* orthorhombic perovskite NaO3Os: vdW-DF2 volume 11.6 Å³ per atom
* Cu4O3 (I4_1/amd): r²SCAN+rVV10 cohesive energy 4.24 eV per atom
* dimorphite (As4S3) (Pnma): RPBE (remark: it relaxed far from the starting structure) volume 51.5 Å³ per atom [expt.: volume 26.08 Å³/atom (diffraction)]
* Br3Mo (Pmmn): vdW-DF2 volume 31.8 Å³ per atom [expt.: volume 28.53 Å³/atom (diffraction)]
* half-Heusler ErPdSb: PBE0 (remark: 4f levels left out) calculated band gap 1.00 eV [expt.: band gap 0.28 eV (polycrystal, Arrhenius slope of high-temperature resistivity)]
* Cu2Sc (I4/mmm): PBE0 formation energy -0.26 eV per atom
* corundum-type Mg4O9Ta2 (P-3c1): PBE0 lattice constant a 5.156 Å, lattice constant c 14.028 Å [expt.: a = 5.163, c = 14.035 Å (single crystal, single-crystal X-ray diffraction)]
* 6H-B phase of Ba3NiO9Sb2: RPBE spin moment of Ni 1.49 μB
* As2GeMn (I-42d), geometry: r2SCAN: PBEsol-1/2 calculated least direct gap 1.36 eV
* Tl2TeBr6 (P4/mnc): vdW-DF-cx lattice constant a 7.252 Å, lattice constant c 11.010 Å [expt.: a = 7.468, c = 10.682 Å (diffraction)]
* O4WZn (P2/c): r²SCAN0 lattice constant a 4.661 Å, lattice constant b 5.692 Å, lattice constant c 4.886 Å, cell angle β 90.59 degrees [expt.: a = 4.684, b = 5.71, c = 4.922 Å (monoclinic wolframite, powder, diffraction, on the paper's own axes)]
* NaO6Si2V (C2/c): hybrid DFT (HSE06) calculated least direct gap 3.36 eV
* A15 Ti3Ir (Pm-3n): HSEsol volume 15.2 Å³ per atom [expt.: volume 15.71 Å³/atom (diffraction)]
* Bi2MnTe4 (R-3m): optB86b-vdW spin moment of Mn 4.22 μB [expt.: ordered moment 4.04 μB (for Mn, 10 K, neutron powder diffraction)]
* Cu2GeSe4Zn (I-4): r²SCAN+rVV10 volume 21.5 Å³ per atom [expt.: Cu2GeSe4Zn (I-42m): volume 21.73 Å³/atom (diffraction)]
* CsH2O4P (P2_1/m): r²SCANh bulk modulus 24 GPa
* FK (Fm-3m): rev-vdW-DF2 lattice constant a 5.335 Å [expt.: a = 5.34 Å (298 K)]
* wolframite-type MgO4W: revPBE elastic constant C33 255 GPa, elastic constant C44 55.7 GPa, elastic constant C66 23.4 GPa
* FeGdO3 (Pnma): PBE0 (remark: of the electrons alone, at long wavelengths) refractive index 2.25, birefringence 0.0406
* rock-salt PbSe (Fm-3m), r2SCAN+rVV10 optimized structure: CAM-B3LYP calculated least direct gap 2.94 eV [expt.: smallest direct gap 0.29 eV (rocksalt, 300 K)]
* spinel CoCr2O4: r²SCAN+rVV10 net magnetic moment 0.43 μB per atom [expt.: saturation moment per atom 0.0257 μB (spinel, 4 K)]
* green phase BaCuHo2O5: r²SCAN+rVV10 (remark: in its own antiferromagnetic order; 4f moments left out) net magnetic moment 0.00 μB per atom
* Bi2Cl8Hg3S2 (C2/m), r2SCAN+rVV10 optimized structure: HISS calculated band gap 4.51 eV [expt.: band gap 3.26 eV (optical measurement)]
* n = 2 Ruddlesden–Popper O7Sr3Ti2: revPBE+D3 lattice constant a 3.906 Å, lattice constant c 20.325 Å [expt.: a = 3.899, c = 20.308 Å (Ruddlesden-Popper n=2)]